Computed values

compound, space group, method, volume [Å³ per atom], experimental value
Co2WTa3, Fmm2, optB86b-vdW, 15, -
Zn3Au, Pm-3m, DFT-r2SCAN, 15, Zn3Au (Pm-3n): volume = 15.43 Å³/atom (diffraction)